Computed values

Calculations on MgGaN (P4/nmm) with r2SCAN+D4 yield a density of states within about 0.4 eV of the Fermi level of 0.066 states/eV per atom.
With DFT (PBEsol), we obtain for GaAlP2 (P3m1, No. 156) (remark: without LO-TO splitting) a top optical phonon of 436 cm-1.
With N12, we obtain for MnHg3Se4 (P-42m, No. 111) a largest spin moment on one atom of 4.075 μB.
With DFT (PBEsol), we obtain for CaMgZn2Al (I-4m2, No. 119) a calculated band gap of 0.00 eV.
With r2SCAN50, we obtain for Cd2ZnO3 (Cc) (at 2.5 GPa) a calculated smallest direct gap of 4.400 eV.
With HSE06 hybrid DFT, we obtain for Cd2Be2S3Se (Amm2, No. 38) (under 2.5 GPa pressure) a calculated band gap of 2.60 eV.
With r2SCAN meta-GGA, we obtain for In2Al3P5 (I-4m2, No. 119) (under 3 GPa pressure) a calculated band gap of 1.63 eV.
Calculations on MgCuInTe3 (Cm, No. 8) with DFT-LDA yield a mean electron mass of 0.06 m_e.
Calculations on K4IBrCl2F4 (Amm2, No. 38) (-4.5% (001) biaxial strain, out-of-plane dimension fixed) with rev-vdW-DF2 yield an energy relative to the unstrained cell of 19.36 meV/atom and a mean in-plane stress, positive in tension of -3.195 GPa.
With RPA@r2SCAN, we obtain for LiMgBO3 (P-1) an energy of formation of -2.77 eV/atom.
Calculations on ilmenite NiTiO3 (R-3, No. 148) (+1.5% uniaxial strain parallel to [1-100]) with PET-OMat-S (machine-learned potential) (remark: not the ground state) yield a lowest optical phonon at the zone centre (negative if imaginary) of 179.6 cm⁻¹.
With r2SCAN meta-GGA, we obtain for IrSnTe (P21/c, No. 14) a calculated smallest direct gap of 0.614 eV.
Calculations on TaW3 (P4/mmm, No. 123) with PET-MAD-S 1.6 (machine-learned potential) yield a volume of 16.4 Å³/atom.
Calculations on Ga4N3As (Pmm2, No. 25) with r2SCAN meta-GGA yield a lowest optical phonon at the zone centre (negative if imaginary) of 94.54 cm⁻¹.
With HSE06 hybrid DFT, we obtain for Mg2ScPd3 (P4/mmm, No. 123) (-1.5% uniaxial strain parallel to [110]) a lowest optical phonon at the zone centre (negative if imaginary) of 86.01 cm⁻¹.
With r2SCAN meta-GGA, we obtain for ZrAl2 (P6/mmm, No. 191) (-4.5% strain along the [1-100] axis, no transverse cell relaxation) a mean distance to the nearest neighbour of 2.604 Å, a shortest distance from Zr to its first shell of neighbours of 2.898 Å and a longest distance from Zr to its first shell of neighbours of 3.199 Å.
Calculations on AgAuAl2O4 (P-6m2, No. 187) (under 5 GPa pressure) with sX-LDA yield a calculated band gap of 1.64 eV.
Calculations on NbRu2Cu (P4/mmm, No. 123) with DFT (PBEsol) yield a lowest optical phonon at the zone centre (negative if imaginary) of 158.6 cm⁻¹, a resistivity from phonons at 300 K (in the basal plane) of 15.63 μΩ cm, a resistivity from phonons at 300 K (along c) of 21.87 μΩ cm, an electron-phonon coupling constant λ of 0.398 and an electrons' mean free path at 300 K of 5.136 nm.
Calculations on Li2RbPS4 (I-42m, No. 121) with vdW-DF-C09 yield an energy of formation of -1.16 eV/atom.
With DFT (PBEsol), we obtain for Zn4Al3GaAs4O4 (P1, No. 1) a mean electron mass of 0.10 m_e.
With MEAM (force field), we obtain for Mg5Y (Cmmm) (+1.2% shear strain between [001] and [100]) (remark: without LO-TO splitting) a top optical phonon of 225 cm-1.
With HSE06 hybrid DFT, we obtain for AlB2-type HfB2 (P6/mmm) a volume of 9.9 Å³/atom. As measured, it has a volume of 9.90 Å³/atom (diffraction).
Calculations on Y3Cu2Al (P4/mmm, No. 123) with SevenNet-l3i5 (machine-learned potential) yield a volume of 21.9 Å³/atom.
With DFT (PBEsol), we obtain for Li2BiAsO6 (C2, No. 5) a volume of 11.4 Å³/atom.